Computed values

[DFT (LDA)] Sr3CdIrO6 (space group R-3c), -1.6% biaxial strain in the (0001) plane: largest single-site spin moment (m_max) = 0.229 μ_B, direction-averaged in-plane stress σ_ip (positive for tension) = -3.902 GPa
[PBE0] inverse Heusler Mn2CoAl, +0.8% biaxial strain in the (001) plane (remark: doubtful): largest single-site spin moment (m_max) = 3.738 μ_B
[DFT-PBE] FePtGe2 (space group P21), +1.2% biaxial strain in the (001) plane: largest single-site spin moment (m_max) = 1.728 μ_B, energy relative to the unstrained structure = 1.487 meV per atom, direction-averaged in-plane stress σ_ip (positive for tension) = 1.355 GPa
[DFT-r2SCAN] monoclinic NiWO4, +3% uniaxial strain along [100] (remark: not the ground state): largest single-site spin moment (m_max) = 1.653 μ_B, energy relative to the unstrained structure = 4.859 meV per atom, applied uniaxial stress (σ > 0 for tension) = 4.951 GPa [observed: unstrained NiWO4 (P2/c): ordered moment 2.25 μB (single crystal, for Ni, single-crystal neutron diffraction)]
[DFT-PBEsol] cubic Ni4N: largest single-site spin moment (m_max) = 0.640 μ_B
[DFT (LDA)] Mn2HgS3 (space group Imm2), spins alternating (001) planes: largest single-site spin moment (m_max) = 3.921 μ_B
[optB88-vdW] K2CuF4 (space group C2/m), on the lattice of K2AgF4: largest single-site spin moment (m_max) = 0.686 μ_B
[HSEsol] TiNbO4 (space group I-4m2): largest single-site spin moment (m_max) = 0.491 μ_B
[DFT-r2SCAN] In2Cr2Ga2O9 (space group Pbam): largest single-site spin moment (m_max) = 2.860 μ_B
[DFT-r2SCAN] HfTiV2O8 (space group P2): largest single-site spin moment (m_max) = 0.898 μ_B
[DFT-r2SCAN] Ni2Ag2F7 (space group C2/m): largest single-site spin moment (m_max) = 1.820 μ_B
[revTPSS] hexagonal MnTe: largest single-site spin moment (m_max) = 4.115 μ_B [observed: ordered moment 4.8 μB (hexagonal NiAs type, for Mn, neutron diffraction)]
[RPBE] CsVBr3 (space group P6_3/mmc), +4.5% biaxial strain in the (10-10) plane, other dimensions held (remark: not the ground state): largest single-site spin moment (m_max) = 2.513 μ_B [observed: unstrained CsVBr3 (P63/mmc): ordered moment 1.87 μB (for V, at a low temperature, by neutron scattering)]
[DFT-r2SCAN] Ba2FeB2O6 (space group P21/c): largest single-site spin moment (m_max) = 3.650 μ_B
[DFT-PBEsol] Cr2CN (space group R-3m), spins alternating (0001) planes: largest single-site spin moment (m_max) = 1.679 μ_B, total energy with respect to the ferromagnetically initialized calculation = 17.51 meV per Cr atom
[DFT-PBEsol] CeAuSb2 (space group P4/nmm): largest single-site spin moment (m_max) = 0.465 μ_B [observed: ordered moment 1.8 μB (single crystal, for Ce, 2 K, neutron diffraction)]
[DFT-r2SCAN] TlAgNiF4 (space group I4mm): largest single-site spin moment (m_max) = 1.768 μ_B
[DFT-PBEsol] VFeB (space group P-62m) (remark: doubtful): largest single-site spin moment (m_max) = 0.315 μ_B
[DFT (LDA)] O3-NaCrO2 (space group R-3m), -3% uniaxial strain along [1-100] (remark: not the ground state): largest single-site spin moment (m_max) = 2.989 μ_B, energy relative to the unstrained structure = 7.998 meV per atom, applied uniaxial stress (σ > 0 for tension) = -8.737 GPa
[DFT-PBEsol] hedenbergite (CaFeSi2O6), spins alternating (001) planes: largest single-site spin moment (m_max) = 3.330 μ_B
[DFT-PBE] colquiriite-type LiCaCrF6, spins alternating (0001) planes: largest single-site spin moment (m_max) = 2.702 μ_B
[DFT-PBE] CaMnBi2 (space group I-4m2): largest single-site spin moment (m_max) = 3.978 μ_B [observed: CaMnBi2 (P4/nmm): ordered moment 3.68 μB (single crystal, for Mn, 50 K, single-crystal neutron diffraction)]
[SCAN] CsLuMn2O6 (space group P-6m2), at 6 GPa: largest single-site spin moment (m_max) = 2.662 μ_B
[PBEsol+U] Na4CuPdF8 (space group P-1): largest single-site spin moment (m_max) = 0.763 μ_B